ZrHfN (space group Cmmm) (-2% [010] uniaxial strain) was studied in r2SCAN, where its a-axis lattice constant equals 7.563 Å, its lattice parameter b equals 7.514 Å, its cell length c equals 3.290 Å, its volumetric mass density equals 10.08 g/cm³, its avg. NN distance rNN equals 2.228 Å and its shortest N–neighbor distance in the first coordination shell equals 2.224 Å.

Within PBEsol, Zr3WRu2Si3 (space group Amm2) (+1% biaxial strain in the (100) plane) is found to have an a-axis lattice constant of 3.459 Å, a lattice parameter b of 11.90 Å, a cell length c of 6.980 Å, a volumetric mass density of 8.600 g/cm³, an avg. NN distance rNN of 2.572 Å and a shortest Ru–neighbor distance in the first coordination shell of 2.420 Å.

Within PBE, ZnCa2N2 (space group I4/mmm) (+1.2% [110] uniaxial strain) is found to have an a-axis lattice constant of 3.612 Å, a cell length c of 12.56 Å, a volumetric mass density of 3.517 g/cm³, an avg. NN distance rNN of 2.059 Å, a shortest Ca–neighbor distance in the first coordination shell of 2.390 Å and a maximum first-shell Ca–neighbour separation r_max of 2.582 Å. In experiments on unstrained ZnCa2N2 (I4/mmm), a = 3.583, c = 12.658 Å.

MoZrSiGe (space group Pmmm) (pressure: 3 GPa) was studied in r2SCAN, where its a-axis lattice constant equals 3.517 Å, its lattice parameter b equals 3.986 Å, its cell length c equals 4.638 Å, its volumetric mass density equals 7.353 g/cm³, its avg. NN distance rNN equals 2.658 Å and its shortest Mo–neighbor distance in the first coordination shell equals 2.658 Å.

LaCu2Sn2 (space group P4/nmm) (+1.5% uniaxial strain along [001]) was studied in r2SCAN, where its a-axis lattice constant equals 4.469 Å, its cell length c equals 10.80 Å, its volumetric mass density equals 7.750 g/cm³, its avg. NN distance rNN equals 2.764 Å, its shortest La–neighbor distance in the first coordination shell equals 3.390 Å and its maximum first-shell La–neighbour separation r_max equals 3.593 Å. As measured, unstrained LaCu2Sn2 (P4/nmm) has a = 4.464, c = 10.509 Å (diffraction).

Within PBE, In2PAs (space group P213) is found to have an a-axis lattice constant of 7.423 Å, a volumetric mass density of 5.449 g/cm³ and an avg. NN distance rNN of 2.597 Å.

Within PBE, ZnCd4S2Te3 (space group R3m) is found to have an a-axis lattice constant of 4.421 Å, a cell length c of 54.29 Å, a volumetric mass density of 5.214 g/cm³ and an avg. NN distance rNN of 2.655 Å.

Within PBEsol, GaAlO3 (space group R3c) (+1.6% uniaxial strain along [0001]) is found to have an a-axis lattice constant of 4.875 Å, a cell length c of 13.41 Å, a volumetric mass density of 5.223 g/cm³, an avg. NN distance rNN of 1.889 Å, a shortest Al–neighbor distance in the first coordination shell of 1.882 Å and a maximum first-shell Al–neighbour separation r_max of 1.977 Å.

Within PBE, ZnMgO2 (space group P3m1) is found to have an a-axis lattice constant of 3.297 Å, a cell length c of 15.66 Å, a volumetric mass density of 4.112 g/cm³, an avg. NN distance rNN of 1.996 Å, a shortest Mg–neighbor distance in the first coordination shell of 1.982 Å and a maximum first-shell Mg–neighbour separation r_max of 2.003 Å.

TiZr2Al (space group R-3m) was studied in PBE, where its a-axis lattice constant equals 4.839 Å, its cell length c equals 11.79 Å, its volumetric mass density equals 5.362 g/cm³ and its avg. NN distance rNN equals 2.943 Å.

Within r²SCAN+D3(BJ), BPS4 (space group I222) ((001) biaxial strain, ε = +2.4%) is found to have an a-axis lattice constant of 5.358 Å, a lattice parameter b of 5.734 Å, a cell length c of 8.598 Å, a volumetric mass density of 2.138 g/cm³, an avg. NN distance rNN of 1.961 Å and a shortest P–neighbor distance in the first coordination shell of 2.051 Å. Experiment gives BPS4 (I222) a = 5.25, b = 5.6, c = 9.04 Å (diffraction, on the paper's own axes). Experiment gives unstrained BPS4 (α, orthorhombic, I222) a density of 2.12 g/cm³ (calculated from measured lattice parameters, X-ray).

NiCuCa2O6 (space group P4/mmm) was studied in PBEsol, where its a-axis lattice constant equals 3.720 Å, its cell length c equals 7.518 Å, its volumetric mass density equals 4.761 g/cm³ and its avg. NN distance rNN equals 2.010 Å.

InPb2TaO6 (space group P4/mmm) (at 12 GPa) was studied in PBE, where its a-axis lattice constant equals 4.039 Å, its cell length c equals 8.161 Å, its volumetric mass density equals 10.05 g/cm³, its avg. NN distance rNN equals 2.134 Å and its mean bond length between the In site and its 6 nearest neighbours equals 2.062 Å.

Pb2HfNbO6 (space group P4/mmm) (-1% uniaxial strain along [001]) was studied in PBEsol, where its a-axis lattice constant equals 4.089 Å, its cell length c equals 8.087 Å, its volumetric mass density equals 9.601 g/cm³, its avg. NN distance rNN equals 2.191 Å, its shortest O–neighbor distance in the first coordination shell equals 1.982 Å and its maximum first-shell O–neighbour separation r_max equals 2.061 Å.

Within PBEsol, TiCdCu2S4 (space group I-42m) ((110) biaxial strain, ε = -0.75%) is found to have an a-axis lattice constant of 5.440 Å, a cell length c of 10.48 Å, a volumetric mass density of 4.453 g/cm³, an avg. NN distance rNN of 2.301 Å, a shortest Cd–neighbor distance in the first coordination shell of 2.507 Å and a maximum first-shell Cd–neighbour separation r_max of 2.507 Å.

Within r2SCAN, a two-dimensional crystal of GaSe is found to have an a-axis lattice constant of 3.767 Å, an avg. NN distance rNN of 2.452 Å, a thickness t measured between outermost atomic centres of 4.755 Å, a shortest Ga–neighbor distance in the first coordination shell of 2.440 Å and a maximum first-shell Ga–neighbour separation r_max of 2.464 Å.

Within r2SCAN, Zr2MoRu3Si3 (space group Amm2) is found to have an a-axis lattice constant of 3.721 Å, a lattice parameter b of 10.98 Å, a cell length c of 6.697 Å, a volumetric mass density of 8.082 g/cm³ and an avg. NN distance rNN of 2.528 Å.

Mn8K2O17 (space group C2/m) was studied in PBE+U, where its a-axis lattice constant equals 15.48 Å, its lattice parameter b equals 3.865 Å, its cell length c equals 11.68 Å and its β angle of the conventional unit cell equals 96.80 °.

Zr3GeO8 (space group Immm) (+2% [010] uniaxial strain) was studied in PBE, where its a-axis lattice constant equals 6.351 Å, its lattice parameter b equals 6.924 Å, its cell length c equals 6.797 Å, its volumetric mass density equals 5.270 g/cm³, its avg. NN distance rNN equals 2.011 Å and its shortest Zr–neighbor distance in the first coordination shell equals 2.065 Å.

Within PBEsol, CuPt-ordered GaInAs2 (space group R3m) is found to have an a-axis lattice constant of 4.155 Å, a cell length c of 20.43 Å, a volumetric mass density of 5.454 g/cm³ and an avg. NN distance rNN of 2.499 Å.

Within r²SCAN+D3(BJ), MoWS2Se2 (space group Pm) ((001) biaxial strain, ε = -1.5%) is found to have an a-axis lattice constant of 5.524 Å, a lattice parameter b of 3.188 Å, a cell length c of 6.644 Å, a volumetric mass density of 7.412 g/cm³, an avg. NN distance rNN of 2.434 Å and a shortest W–neighbor distance in the first coordination shell of 2.391 Å.

CoNi2Si6 (space group Immm) (+1% uniaxial strain along [100]) was studied in PBEsol, where its a-axis lattice constant equals 3.817 Å, its lattice parameter b equals 5.316 Å, its cell length c equals 11.32 Å, its volumetric mass density equals 4.983 g/cm³, its avg. NN distance rNN equals 2.303 Å and its shortest Si–neighbor distance in the first coordination shell equals 2.294 Å.

Within r2SCAN, Al5Cu (space group Pmmn) (pressure: 4.5 GPa) is found to have an a-axis lattice constant of 2.792 Å, a lattice parameter b of 13.54 Å, a cell length c of 4.596 Å, a volumetric mass density of 3.792 g/cm³, an avg. NN distance rNN of 2.655 Å and a shortest Cu–neighbor distance in the first coordination shell of 2.633 Å.

Within r2SCAN, Hf2N2O (space group C2/c) (-2% biaxial strain in the (001) plane) is found to have an a-axis lattice constant of 9.321 Å, a lattice parameter b of 5.276 Å, a cell length c of 5.766 Å, a volumetric mass density of 11.01 g/cm³, an avg. NN distance rNN of 2.056 Å and a shortest O–neighbor distance in the first coordination shell of 2.100 Å.

Within PBE+U, Cr2HfO5 (space group C2/c) is found to have an a-axis lattice constant of 10.10 Å, a lattice parameter b of 5.274 Å, a cell length c of 7.364 Å and a β angle of the conventional unit cell of 111.2 °.

Within PBEsol, MoTiSi2 (space group P2_1/m) is found to have an a-axis lattice constant of 4.832 Å, a lattice parameter b of 3.982 Å, a cell length c of 5.900 Å, a volumetric mass density of 5.852 g/cm³, an avg. NN distance rNN of 2.507 Å and a β angle of the conventional unit cell of 91.34 °.

Within PBE+D3(BJ), NiSbTe4 (space group P2/m) (-0.8% [100] uniaxial strain) is found to have an a-axis lattice constant of 5.216 Å, a lattice parameter b of 4.002 Å, a cell length c of 7.431 Å, a volumetric mass density of 7.402 g/cm³, an avg. NN distance rNN of 2.696 Å and a shortest Ni–neighbor distance in the first coordination shell of 2.630 Å.

ZnLiKS2 (space group I-4m2) was studied in PBEsol, where its a-axis lattice constant equals 3.908 Å, its cell length c equals 13.08 Å, its volumetric mass density equals 2.919 g/cm³ and its avg. NN distance rNN equals 2.573 Å.

Within PBE, HfCo2PdSi4 (space group Pm) (-0.75% biaxial strain in the (010) plane) is found to have an a-axis lattice constant of 5.955 Å, a lattice parameter b of 3.021 Å, a cell length c of 6.372 Å, a volumetric mass density of 7.676 g/cm³, an avg. NN distance rNN of 2.380 Å and a shortest Si–neighbor distance in the first coordination shell of 2.276 Å.

Within PBEsol, Mn2SeTe (space group C222) (-1% [001] uniaxial strain) is found to have an a-axis lattice constant of 5.821 Å, a lattice parameter b of 5.999 Å, a cell length c of 5.861 Å, a volumetric mass density of 5.136 g/cm³, an avg. NN distance rNN of 2.510 Å and a shortest Te–neighbor distance in the first coordination shell of 2.647 Å.

MoW3S4Se4 (space group Cm) was studied in PBE+D3(BJ), where its a-axis lattice constant equals 25.60 Å, its lattice parameter b equals 3.216 Å, its cell length c equals 5.557 Å, its volumetric mass density equals 8.082 g/cm³, its avg. NN distance rNN equals 2.445 Å and its β angle of the conventional unit cell equals 101.4 °.

MoWO6 (space group Imma) (+1.5% [010] uniaxial strain) was studied in r2SCAN, where its a-axis lattice constant equals 7.496 Å, its lattice parameter b equals 7.599 Å, its cell length c equals 7.975 Å, its volumetric mass density equals 5.494 g/cm³, its avg. NN distance rNN equals 1.819 Å and its shortest Mo–neighbor distance in the first coordination shell equals 1.723 Å.